When Gd3Au3As4 in I-43d is calculated with PBE+U, the cell volume per atom is 22.3 Å³ per atom.

We ran DFT-LDA on AlZrB$_4$ in Pmmm (under biaxial strain of -1% in the (001) plane) and found that its density of states within about 0.2 eV of the Fermi energy is 0.147 states/eV per atom, its strain energy is 2.992 meV/atom and its average in-plane normal stress (+ tensile, − compressive) is -5.531 GPa.

When ordered Mo$_{0.5}$W$_{0.5}$STe in P-6m2 (under biaxial strain of -1.5% in the (0001) plane) is calculated with PBE+D3(BJ), the strain perpendicular to the (0001) plane is 0.568 %.

We ran DFT (PBE) on NbCoAl in Amm2 (-0.5% uniaxial strain along [010]) and found that its density of states within about 0.4 eV of the Fermi energy is 0.941 states/eV per atom.

We ran HSE03 on Si$_3$As$_4$ in P31c (under biaxial strain of -1.2% in the (0001) plane) and found that its calculated direct band gap is 0.641 eV.

When ordered Zr$_{0.5}$Ti$_{0.5}$O$_2$ in I-4m2 is calculated with rigid-ion Morse (force field) (remark: without LO-TO splitting), the highest-frequency Γ mode without LO–TO splitting is 939 1/cm. In the lab, Zr0.5Ti0.5O2 (zirconium titanate, Zr/Ti disordered, Pbcn) shows a highest zone-centre phonon of 790 cm⁻¹ (powder, Raman spectroscopy).

We ran PW91 on ordered Cd$_{0.5}$Zn$_{0.5}$MnTe$_2$ in R3m (+0.8% uniaxial deformation along [11-20]) and found that its net spin moment is 1.25 μB per atom.

When kappa-AlFe$_3$C is calculated with r2SCAN meta-GGA, the density of states within about 0.2 eV of the Fermi energy is 0.718 states/eV per atom, the spin polarisation of the electronic states near the Fermi level is -45.64 % and the maximum local spin moment is 2.036 μB.

We ran DFT (PBEsol) on Sn$_2$PdLi in Fm-3m and found that its B$_0$ is 82 GPa.

When WZrN$_2$ in P-6 (under biaxial strain of -1.5% in the (10-10) plane) is calculated with MACE-MPA-0 (machine-learned potential), the cell volume per atom is 11.7 Å³ per atom.

We ran PBE0@PBE on wurtzite GaP in P63mc and found that its calculated E$_g$ is 2.86 eV. Experiment gives GaP (P63mc) a band gap of 2.19 eV (nanostructure, film, 10 K, photoluminescence excitation).

We ran r2SCAN meta-GGA on ReMo$_3$S$_8$ in Pmm2 and found that its density of states within about 0.4 eV of the Fermi energy is 0.256 states/eV per atom.

When ZrCl$_4$ in P2/c (-3.6% biaxial strain parallel to (001), zero out-of-plane strain) is calculated with DFT-LDA, the calculated E$_g$ is 3.21 eV.

We ran DFT (PBE) on TaAs in F-43m and found that its formation enthalpy is 0.52 eV atom⁻¹.

We ran DFT-LDA on FeKSe$_2$ in C2/c (under biaxial strain of +1.5% in the (001) plane) and found that its maximum local spin moment is 2.522 μB and its orientationally averaged effective hole mass (harmonic average) is 0.959 m₀. When unstrained FeKSe2 (C2/c) is measured, the ordered moment is 3 μB (for Fe, moment perpendicular to chain).

We ran DFT (PBE) on fcc Ni and found that its second-order elastic constant C$_{12}$ is 161.4 GPa, its second-order elastic constant C$_{44}$ is 131.8 GPa and its maximum local spin moment is 0.656 μB. As measured, it has a C12 of 147.3 GPa (cubic, single crystal, 298 K), a C44 of 124.7 GPa (cubic, single crystal, 298 K) and an ordered moment of 0.6 μB (fcc, for Ni, 0 K, neutron diffraction).

When MoSSe in P6$_3$mc (-0.8% uniaxial deformation along [1-100]) is calculated with PET-OMat-S+D3(BJ) (machine-learned potential), the strain energy is 0.673 meV/atom and the applied uniaxial stress (σ > 0 for tension) is -1.454 GPa.

We ran DFT (PBEsol) on Mg$_2$RbAsSe in I-4m2 (under biaxial strain of -1.5% in the (001) plane) and found that its cell parameter a is 4.597 angstrom, its c lattice constant is 14.70 angstrom, its mass density is 3.078 g/cm3, its avg. NN distance r$_{NN}$ is 2.658 angstrom, its shortest Rb–neighbor distance in the first coordination shell is 3.251 angstrom and its maximum first-shell bond length around rubidium is 3.251 angstrom.

When CrBaSb$_2$ in I4/mmm is calculated with DFT (PBE) (remark: not the ground state), the cell volume per atom is 31.2 Å³ per atom.

When zincblende GaAs in F-43m is calculated with GW (G0W0@LDA), the calculated direct band gap is 0.992 eV. When GaAs (F-43m) is measured, the band gap is 1.43 eV (sphalerite, at Γ).

When B2 CdSc in Pm-3m is calculated with DFT (PBEsol), the mass density is 6.157 g/cm3, the avg. NN distance r$_{NN}$ is 3.021 angstrom, the cell parameter a is 3.488 angstrom and the ⟨d$_{NN}$⟩ (Sc site, 8-fold coordination) is 3.021 angstrom. In experiments on it, a = 3.513 Å (CsCl type, 298 K).

When ordered Hf$_{0.2}$Ti$_{0.8}$SSe in P3m1 is calculated with DFT (PBE), the density of states within about 0.4 eV of the Fermi energy is 0.267 states/eV per atom.

When zinc-blende CdS in F-43m (+1.5% biaxial strain in the (110) plane) is calculated with GLLB-SC, the CBM effective mass is 0.17 m₀. Experiment gives unstrained CdS (P63mc) an electron mass of 0.21 m_e (average weighted mass).

We ran DFT (PBEsol) on a 2D slab of MoNb$_2$S$_4$Se$_2$ and found that its avg. NN distance r$_{NN}$ is 2.450 angstrom, its separation of the outermost nuclei along the surface normal is 3.298 angstrom, its cell parameter a is 3.287 angstrom, its b is 17.06 angstrom and its ⟨d$_{NN}$⟩ (Nb site, 6-fold coordination) is 2.479 angstrom.

When ordered ZnS$_{0.5}$Se$_{0.5}$ in P-4m2 (P-4m2-ordered, unlike-pair fraction 67%) is calculated with DFT (PBEsol), the cell parameter a is 3.889 angstrom, the c lattice constant is 10.99 angstrom, the mass density is 4.830 g/cm3 and the avg. NN distance r$_{NN}$ is 2.360 angstrom.

When CsKMgSe2 in P-4m2 (on the lattice of CsKMgTe2) is calculated with r2SCAN meta-GGA, the calculated E$_g$ is 1.41 eV.

We ran DFT (PBE) on ZnTe in F-43m (-2% biaxial strain in the (110) plane) and found that its mass density is 5.572 g/cm3, its avg. NN distance r$_{NN}$ is 2.643 angstrom, its shortest Te–neighbor distance in the first coordination shell is 2.643 angstrom, its maximum first-shell bond length around tellurium is 2.665 angstrom and its strain perpendicular to the (110) plane is 1.472 %. As measured, unstrained ZnTe (cubic, F-43m) has a density of 5.636 g/cm³ (single crystal, 298 K).

We ran r²SCAN+rVV10 on PtSSe in P-1 and found that its density of states within about 0.4 eV of the Fermi energy is 0.148 states/eV per atom.

We ran DFT (PBEsol) on ordered Zn$_{0.5}$Cd$_{0.5}$Se$_{0.75}$Te$_{0.25}$ in P3m1 and found that its cell volume per atom is 26.7 Å³ per atom.

We ran DFT (PBE) on Sn$_3$ScSi$_4$ in Pm-3m and found that its calculated E$_g$ is 0.00 eV.

When NaIF2 in R-3m is calculated with SevenNet-0 (machine-learned potential) (remark: without LO-TO splitting), the highest-frequency Γ mode without LO–TO splitting is 401 1/cm.

We ran DFT (PBE) on TiSnBa$_2$O$_6$ in P4mm and found that its cell volume per atom is 14.1 Å³ per atom.